DFT results

| formula | space group | case | measured | theory | calculated lowest direct bandgap [eV] |
|---|---|---|---|---|---|
| Ca2CdO6Te | R3, No. 146 | - | Ca2CdO6Te (P21/c): band gap = 3.9 eV (powder, diffuse reflectance) | B1WC | 3.747 |
| WMoSSe3 | P3m1 | - | - | LDA | 1.044 |
| In3Al2P2As3 | Imm2 | - | - | HSE | 1.474 |
| SSeSi | Ima2, No. 46 | - | - | r²SCAN+D3(BJ) | 2.854 |
| AgAsSc2Se2 | I-4m2, No. 119 | ε_[100] = +3%, uniaxial | - | vdW-DF3-opt2 | 1.395 |
| Hf3S5Te | P31m, No. 157 | - | - | rVV10 | 1.206 |
| AuF6Li | R-3, No. 148 | - | - | PBE0 | 4.998 |
| Cl5Cs2GeI | I4mm, No. 107 | - | - | GGA-PBEsol | 1.065 |
| AsKLi2 | Pmmn, No. 59 | - | - | HSEsol | 1.371 |
| CaSe3Sr2 | P-3m1, No. 164 | - | - | HSE | 3.821 |
| Ge3Si11 | R3m | +2.4% uniaxial strain along [1-100], other dimensions held | - | r²SCAN+SOC | 1.238 |
| cubic calcium hexafluorozirconate | - | - | - | vdW-DF-cx | 6.817 |